Mn2Nb3C (space group P4132) | r²SCAN | atomic volume 14.9 Å³/atom
Zn2SbAs (space group P212121) | r2SCAN+rVV10 | atomic volume 21.6 Å³/atom
Sr8V6O19 (space group C2) | r2SCAN+U | atomic volume 12.8 Å³/atom
Zr2GeN4 (space group Imma) | r²SCAN | atomic volume 12.5 Å³/atom
Ti2LaSrO5F (space group Pmc21) | r²SCAN | atomic volume 12.6 Å³/atom
Co3RhBi4 (space group P-3m1) | r²SCAN | atomic volume 20.4 Å³/atom
Ta2ON2 (space group Cmc21) | r2SCAN+rVV10 | atomic volume 11.3 Å³/atom
Ir2BiO7 (space group Aea2) | r2SCAN+rVV10 | atomic volume 12.8 Å³/atom
Bi2CuCoO6 (space group P1) | r2SCAN+U+rVV10 | atomic volume 11.8 Å³/atom
VSbP (space group Immm) | r2SCAN+rVV10 | atomic volume 18.8 Å³/atom
GaWSi (space group P6122) | r²SCAN | atomic volume 14.2 Å³/atom
ZrZnCa2S5 (space group Pnma), no spin | r²SCAN | atomic volume 21.3 Å³/atom
ZnSiO2 (space group Ima2) | r²SCAN | atomic volume 29.6 Å³/atom
Sc2CoSrS6 (space group Pnma) | r²SCAN | atomic volume 20.4 Å³/atom
Mo2Zr2Si (space group P21/m) | r²SCAN | atomic volume 17.7 Å³/atom
CaAg2VO4 (space group P-1) | r2SCAN+U | atomic volume 16.5 Å³/atom
NbGe5 (space group Pmma) | r²SCAN | atomic volume 19.2 Å³/atom
TaCu4O4 (space group P2) | r²SCAN | atomic volume 12.9 Å³/atom
NbTaIrO7 (space group Pna21) | r2SCAN+rVV10 | atomic volume 11.5 Å³/atom
TaSc2MgS6 (space group I-4m2), no spin | r2SCAN+rVV10 | atomic volume 21.1 Å³/atom
rubidium auride (RbAu) (space group P63/mmc) | r²SCAN | atomic volume 42.0 Å³/atom [expt.: RbAu (Pm-3m): volume = 34.41 Å³/atom (293 K, diffraction)]
Fe2Ta3Si (space group P-3m1) | r²SCAN | atomic volume 14.8 Å³/atom
Ga3AgY4 (space group C2/m) | r²SCAN | atomic volume 24.2 Å³/atom
Ba3Sb2P4 (space group P21/c) | r²SCAN | atomic volume 30.9 Å³/atom
InY4N5 (space group P2/m) | r²SCAN | atomic volume 14.8 Å³/atom
NiZr2O5 (space group P2/m) | r2SCAN+U | atomic volume 13.0 Å³/atom
LaYGa2O6 (space group C2/c) | r²SCAN | atomic volume 13.0 Å³/atom
AlGaFe2 (space group I4/mmm) | r²SCAN | atomic volume 12.9 Å³/atom
Sc2Zn3LiS6 (space group P3m1) | r2SCAN+rVV10 | atomic volume 18.7 Å³/atom
FeGeF7 (space group P42/mmc) | r2SCAN+U+rVV10 | atomic volume 16.0 Å³/atom
SrCuZnF7 (space group C2/c) | r²SCAN | atomic volume 12.1 Å³/atom
BaCrRuH6 (space group Cc) | r²SCAN | atomic volume 11.4 Å³/atom